Simulation summary

According to PBEsol, Au2SnInSb (space group P3m1, trigonal) (remark: without LO-TO splitting) has a highest optical phonon frequency at Γ of 141 cm-1.
According to PET-OMat-S (machine-learned potential), BeAgVO4 (space group I-4, tetragonal) (remark: without LO-TO splitting) has a highest optical phonon frequency at Γ of 853 cm-1.
According to r²SCAN, Hg6S5Se (space group R3m, rhombohedral) (remark: without LO-TO splitting) has a highest optical phonon frequency at Γ of 279 cm-1.
According to r²SCAN, Mg3ZnTe4 (space group R-3m, rhombohedral) (remark: without LO-TO splitting) has a highest optical phonon frequency at Γ of 281 cm-1.
At the MACE-MPA-0 (machine-learned potential) level, cubic perovskite SrFeO3 (space group Pm-3m, cubic) (+4.5% uniaxial strain along [001], other dimensions held) (remark: without LO-TO splitting) shows a highest optical phonon frequency at Γ of 422 cm-1. In experiments on unstrained SrFeO3 (cubic perovskite, Pm-3m), the highest zone-centre phonon is 559 cm⁻¹ (300 K, far-infrared ellipsometry).
According to PBEsol, Rb2CdF4 (space group I4/mmm, tetragonal) (remark: without LO-TO splitting) has a highest optical phonon frequency at Γ of 409 cm-1.
At the HSE06 level, In4SnS3 (space group I4/mmm, tetragonal) (remark: without LO-TO splitting) shows a highest optical phonon frequency at Γ of 211 cm-1.
At the r²SCAN level, TiNiCuSi2 (space group I-4m2, tetragonal) (remark: without LO-TO splitting) shows a highest optical phonon frequency at Γ of 565 cm-1.
According to LDA, MoSi2 (space group P4/mmm, tetragonal) (on the lattice of FeSi2) (remark: without LO-TO splitting) has a highest optical phonon frequency at Γ of 706 cm-1. When unstrained MoSi2 (I4/mmm) is measured, the highest zone-centre phonon is 440 cm⁻¹ (Raman scattering).
At the r²SCAN level, L12 TaRh3 (space group Pm-3m, cubic) (+2.25% shear strain between [110] and [001]) (remark: without LO-TO splitting) shows a highest optical phonon frequency at Γ of 239 cm-1.
At the MACE-MPA-0 (machine-learned potential) level, Ag2CaSiTe4 (space group I-42m, tetragonal) (remark: without LO-TO splitting) shows a highest optical phonon frequency at Γ of 318 cm-1.
According to PBEsol, Ti2PdAl3 (space group R-3m) (remark: without LO-TO splitting) has a highest optical phonon frequency at Γ of 526 cm-1.
According to HSE06, LaHfBiO6 (space group P312, trigonal) (remark: without LO-TO splitting) has a highest optical phonon frequency at Γ of 644 cm-1.
According to HSE06, Al4AsS3 (space group I4/mmm, tetragonal) (+2.4% uniaxial strain along [001]) (remark: without LO-TO splitting) has a highest optical phonon frequency at Γ of 302 cm-1.
According to r²SCAN, Sr2ZnCdO2Se2 (space group Cm, monoclinic) (remark: without LO-TO splitting) has a highest optical phonon frequency at Γ of 514 cm-1.
According to PET-OMat-S (machine-learned potential), SrYSi4 (space group I-4m2, tetragonal) (remark: without LO-TO splitting) has a highest optical phonon frequency at Γ of 484 cm-1.
According to r²SCAN, KAg2 (space group Imma, orthorhombic) (remark: without LO-TO splitting) has a highest optical phonon frequency at Γ of 139 cm-1.
According to PBEsol, LiHfPdIn (space group F-43m, cubic) (remark: without LO-TO splitting) has a highest optical phonon frequency at Γ of 385 cm-1.
At the LDA level, NiAlGe (space group F-43m) (at 8 GPa) (remark: without LO-TO splitting) shows a highest optical phonon frequency at Γ of 321 cm-1.
At the r²SCAN level, Ba4Ag2AsP (space group P2/m, monoclinic) (remark: without LO-TO splitting) shows a highest optical phonon frequency at Γ of 197 cm-1.
At the rev-vdW-DF2 level, LiScAgAl (space group F-43m, cubic) (remark: without LO-TO splitting) shows a highest optical phonon frequency at Γ of 367 cm-1.
According to LDA, Al2CS (space group P-4m2) (remark: without LO-TO splitting) has a highest optical phonon frequency at Γ of 732 cm-1.
According to PBEsol, SrNiSeO6 (space group P312) (at 6 GPa) (remark: without LO-TO splitting) has a highest optical phonon frequency at Γ of 726 cm-1.
According to PET-OMAD-S (machine-learned potential), spinel Ge3N4 (+2% uniaxial strain along [001]) (remark: without LO-TO splitting) has a highest optical phonon frequency at Γ of 808 cm-1. As measured, unstrained Ge3N4 (Fd-3m) has a highest zone-centre phonon of 854 cm⁻¹ (polycrystal, Raman).